crystal & symmetry & system & observed & theory & remark & result \\
\hline
SrY2S4 & Pnma & - & - & r2SCAN meta-GGA & - & lattice thermal conductivity in r2SCAN at 300 K in the best direction 3.98 W/(m K) \\
hexagonal Sb$_{2}$Te & - & gap: HSE06 & - & Meep, on r²SCAN+D4 & - & mask's difference in best focus between two pitches 13.1 nm; contrast of the mask's dense lines 94.9 % \\
zinc silicon diarsenide (ZnSiAs$_{2}$) & I$\bar{4}$2d & temperature: 300 & thermal conductivity 14 W/(m K) (298 K), thermal conductivity 14 W/(m K) (300 K) & Boltzmann equation in PET-MAD, on a structure that the potential relaxed and DFT didn't & - & share of the lattice thermal conductivity that is tunnelling between modes at 300 K by the Boltzmann equation in a learned potential 0.71 %; share of the heat-carrying phonons' scattering that is by four-phonon collisions at 300 K by the Boltzmann equation in a learned potential 9.8 %; free path beyond which half of the heat is carried at 300 K by the Boltzmann equation in a learned potential 257.2 nm; lattice thermal conductivity along a at 300 K by the Boltzmann equation in a learned potential 25.31 W/(m K); lattice thermal conductivity along b at 300 K by the Boltzmann equation in a learned potential 25.31 W/(m K); lattice thermal conductivity along c at 300 K by the Boltzmann equation in a learned potential 23.15 W/(m K) \\
Zn2Sc2O5 & R3m & - & - & HSE06 hybrid DFT & - & static dielectric constant 14.8 \\
MgMnP$_{2}$O$_{7}$ & C2 & - & - & r²SCAN+U & without scattering by spins & lattice thermal conductivity along a at 300 K by the Boltzmann equation in r2SCAN+U 2.09 W/(m K); lattice thermal conductivity along b at 300 K by the Boltzmann equation in r2SCAN+U 1.93 W/(m K); lattice thermal conductivity along c at 300 K by the Boltzmann equation in r2SCAN+U 2.44 W/(m K); lattice thermal conductivity in its best direction at 300 K by the Boltzmann equation in r2SCAN+U 2.49 W/(m K); mean lattice thermal conductivity with one isotope of each element at 300 K by the Boltzmann equation in r2SCAN+U 2.18 W/(m K) \\
CaCoC & P2$_{1}$/c & - & - & the RPA on formation and cohesion (on r²SCAN's orbitals) & from ferromagnetic hcp Co & formation energy by the RPA -0.06 eV per atom \\
Pd$_{2}$InSe$_{3}$ & P$\bar{3}$m1 & - & - & r2SCAN meta-GGA & - & bulk modulus 56 GPa \\
ThNi2P2 & P4/nmm & - & - & r²SCAN+rVV10 & - & volume 15.0 Å³/atom \\
MgGaAl & I41/amd & (118) surface & - & r2SCAN meta-GGA & - & surface energy 0.64 J/m2 \\
La3PbC & Pm-3m & - & - & r2SCAN meta-GGA & - & density 7.34 g/cm³; energy above competing phases -31 meV/atom; cohesive energy 5.03 eV/atom; states at Fermi level 0.49 per eV per atom \\
(0001)-oriented Ca$_{3}$SnSe$_{4}$ surface & R$\bar{3}$m & - & - & r²SCAN+rVV10 & - & surface energy 0.37 J/m2 \\
rubidium perchlorate (RbClO$_{4}$) & Pnma & - & - & a fit to the RPA's screening (on r²SCAN's bands) & - & inverse range of the screening 1.42 Å⁻¹ \\
Ba$_{2}$TeF$_{2}$ & I4/mmm & - & - & rev-vdW-DF2 & - & density 5.52 g/cm³; energy above competing phases -13 meV/atom \\
silicon monotelluride (SiTe) & P$\bar{3}$m1 & - & - & r²SCAN+rVV10 & - & formation energy 0.05 eV/atom \\
(110)-oriented CaGeN surface & P4/nmm & - & - & r2SCAN meta-GGA & - & work function 2.89 eV \\
Li$_{4}$Sn$_{5}$O$_{12}$ & C2/c & - & - & r²SCAN+U & - & shear modulus 59 GPa; Young's modulus 148 GPa \\